1. tetragonal Ga₃N₂As [I4̄m2, tetragonal]: GGA-PBE lattice constant a 3.510 Å, unit-cell parameter c 14.76 Å, ρ_calc 5.700 g/cm³, average nearest-neighbor distance 2.095 Å, shortest interatomic contact 2.030 Å
2. monoclinic TaSSe [P2₁/m, monoclinic], free-standing 2D crystal, 2 layers: r2SCAN+D3(BJ) electronic density of states near the Fermi level (within about 0.2 eV) 0.461 states/eV per atom
3. alpha-rhombohedral elemental boron(0001) slab, 8.3 Å film: r²SCAN surface formation energy 3.76 J m-2
4. titanium(IV) oxide-II(010) slab [Pbcn, orthorhombic], 5.5 Å film: GGA-PBE ionization potential 7.33 eV; vs measured: TiO2 (phase not stated): ionisation energy = 7.3 eV
5. 2H-WSSe, free-standing 2D crystal, 2 layers: PBE0@PBE computed band gap 2.18 eV; vs measured: WSSe (P3m1): optical gap = 1.89 eV (film, 1 layer, 4 K, reflectance contrast and photoluminescence)
6. tetragonal PtCuAl₄ intermetallic [P4/mmm, tetragonal], Cd dopant on a Cu site (CdCu), 1 in 4: GGA-PBEsol lattice constant a 4.168 Å, unit-cell parameter c 5.856 Å, average of the 8 shortest interatomic distances from the doping site 2.703 Å, relative change in volume per atom 3.129 %
7. γ′-Fe₄C: GGA-PBE atomic volume 10.7 A^3/atom
8. hexagonal Mg₃Au intermetallic [P6₃/mmc, hexagonal], Ga dopant on an Au site (GaAu), 1 in 8: GGA-PBE substitutional energy 1.10 eV